First-principles data

SnPtS4 [P-3m1]
functional: PBE+D3(BJ)
volume: 20.1 Å³ per atom

C3 Nb1 Ta2 [I4/mmm, tetragonal], shear strain of +4.5% between the [100] and [001] directions
functional: PET-OMAD-S (machine-learned potential)
energy relative to the unstrained cell: 7.582 meV/atom
shear stress: 4.973 GPa

Mo2 S4 Se1 Te1 W1, ultrathin sheet, in-plane ε<sub>xx</sub> = ε<sub>yy</sub> = -3%
functional: PBE0@PBE
remark: doubtful
ionization potential: 5.45 eV

ordered Sc<sub>0.5</sub>In<sub>0.25</sub>Ga<sub>0.25</sub>N [P3m1, trigonal], lattice fixed to that of Sc<sub>2</sub>InAlN<sub>4</sub>
functional: DFT (PBE)
hole mass (harmonic mean over directions): 0.630 m_e

Fe1 Ge1 Sc1 [P-62m, hexagonal], lattice fixed to that of ScRuGe
functional: vdW-DF-C09
density of states within about 0.2 eV of the Fermi level: 0.605 states/eV per atom

Au1 Co1 Mo1 Ti1 [P4mm, tetragonal]
functional: DFT (PBE)
density of states within about 0.2 eV of the Fermi level: 1.019 states/eV per atom
mean Fermi velocity: 2.637 10⁵ m/s

face-centered cubic Pd, biaxially strained by -1% in the (110) plane
functional: MEAM (force field)
volume: 14.6 Å³ per atom
measured: unstrained Pd (Fm-3m): volume 14.75 Å³/atom (diffraction)

Cd1 Mn3 Se4 [P3m1, trigonal], biaxially strained by +2.4% in the (0001) plane
functional: MACE-MPA-0 (machine-learned potential)
energy relative to the unstrained cell: 6.751 meV/atom
mean in-plane stress, positive in tension: 1.615 GPa

Pt1 Se2 Te2 W1 [P3m1, trigonal]
functional: DFT (r2SCAN)
remark: doubtful: it includes the strain energy of another functional's geometry
energy of formation: -0.19 eV per atom

Ga1 In1 O3 [C2/m, monoclinic]
functional: DFT (PBEsol)
energy of formation: -1.73 eV per atom

2H-SiC [P63mc]
functional: MACE-MPA-0+D3(BJ) (machine-learned potential)
energy of formation: -0.31 eV per atom
measured: SiC (β, F-43m): formation enthalpy -65.27 kJ/mol (298.15 K)

Ag2PdH4 [I4/mmm]
functional: DFT (PBEsol)
density: 7.622 g/cm³
mean distance to the nearest neighbour: 1.849 Å
lattice constant a: 5.062 Å
lattice constant c: 5.548 Å
mean distance from the Ag site to its 8 nearest neighbours: 2.267 Å

Sb1 Sc1 Se2 Te1 [R3m, rhombohedral]
functional: DFT (LDA)
volume: 25.2 Å³ per atom

ordered KTa<sub>0.5</sub>Nb<sub>0.5</sub>O<sub>3</sub> [P4mm, tetragonal], +1.5% uniaxial deformation along [100]
functional: HSE06@PBE
calculated band gap: 3.43 eV
measured: unstrained KTa0.5Nb0.5O3 (alloy): band gap 3.6 eV

K1 S1 Sc1 Te1 [Pmm2, orthorhombic]
functional: DFT (r2SCAN)
remark: doubtful
hole mass (harmonic mean over directions): 0.746 m_e

Ge2 Sn1 [I4/mmm, tetragonal]
functional: DFT (PBEsol)
energy of formation: 0.17 eV per atom